Q: What does PBE give for KClO4 [P6_222]?
A: The E_form is -0.63 eV per atom.
Measurements on KClO4 (Pnma) find a formation enthalpy of -0.7476 eV/atom (298.15 K, evaluated thermochemical table).

Task: estimate the PBE result for Ta3GdO2N4 [Amm2].
Answer: E_form -1.47 eV per atom

Q: What does r²SCAN give for V16Ta5Hf3 [P-43m]?
A: The E_form is -0.04 eV per atom.

Q: What does rev-vdW-DF2 give for AsHBr2 [Cmc2_1]?
A: The E_form is -0.24 eV per atom.

Task: estimate the r²SCAN+U result for CoBiF6 [P2/c].
Answer: E_form -2.33 eV per atom

Q: What does HSE06 give for half-Heusler LiMgBi [F-43m]?
A: The E_form is -0.36 eV per atom.

Q: What does r²SCAN+rVV10 give for Nb2MnS4 [Cc]?
A: The E_form is -1.31 eV per atom.

Task: estimate the r²SCAN result for ReNF [Pca2_1] (treated as non-magnetic).
Answer: E_form -0.85 eV per atom

Q: What does r²SCAN+U give for Tl2GeMoF6 [Fm-3m]?
A: The E_form is -1.85 eV per atom.

Task: estimate the r²SCAN+rVV10 result for AuLaSeS [Pbcm].
Answer: E_form -1.55 eV per atom

Task: estimate the r²SCAN result for NiSbTe [P2_13].
Answer: E_form -0.20 eV per atom

Q: What does PBE give for Na4CuAs2 [R-3m]?
A: The E_form is -0.32 eV per atom.

Q: What does r²SCAN give for V2BiRb3O8 [P-3m1]?
A: The E_form is -2.30 eV per atom.

Task: estimate the r²SCAN result for BiSrLi [P4/nmm].
Answer: E_form -1.00 eV per atom

Q: What does r²SCAN+rVV10 give for Tl2Cu2SnSe4 [P42/mcm]?
A: The E_form is -0.29 eV per atom.

Task: estimate the r²SCAN+rVV10 result for Mn2LiBr2Cl4 [P1].
Answer: E_form -1.51 eV per atom

Q: What does PBE give for MnHf2O6 [P42/mnm]?
A: The E_form is -2.79 eV per atom.

Q: What does HSE06 give for TaLuO4 [P2_1]?
A: The E_form is -3.29 eV per atom.

Q: What does PBE give for SnAuY [P6_3mc]?
A: The E_form is -0.84 eV per atom.

Task: estimate the r²SCAN+rVV10 result for Ru4Cs3P5 [C2/m].
Answer: E_form -0.67 eV per atom

Task: estimate the PBE result for Sn2BaF6 [P-3m1].
Answer: E_form -2.78 eV per atom

Task: estimate the r²SCAN+rVV10 result for (C2H8N)2(Br2)Br2 [C2/m].
Answer: E_form -0.31 eV per atom

Q: What does r²SCAN give for SnRhV [F-43m]?
A: The E_form is -0.34 eV per atom.

Q: What does r²SCAN+D4 give for SiTeS [P21/c]?
A: The E_form is -0.40 eV per atom.

Task: estimate the r²SCAN result for PtPd6Rb7F21 [R-3].
Answer: E_form -2.10 eV per atom

Task: estimate the PBE result for U2Li3Sb3 [P6_3/mcm].
Answer: E_form -0.38 eV per atom

Q: What does r²SCAN+D4 give for AlOF [Pmn2_1]?
A: The E_form is -3.50 eV per atom.

Task: estimate the r²SCAN+U result for MnRb2Cl5 [P4/mmm].
Answer: E_form -1.81 eV per atom

Q: What does HSE06 give for BaSeO4 [Pnma]?
A: The E_form is -1.76 eV per atom.
Measurements on it find a formation enthalpy of -280 kcal/mol (298 K).

Q: What does r²SCAN+rVV10 give for BeSc(OH)5 [Cc]?
A: The E_form is -1.96 eV per atom.

Q: What does HSE06 give for FeS [P4/nmm]?
A: The E_form is -0.67 eV per atom.
When FeS (troilite, P-62c) is measured, the formation enthalpy is -100 kJ/mol (298.15 K).

Q: What does r²SCAN give for PtPdCo8 [P4/m]?
A: The E_form is 0.01 eV per atom.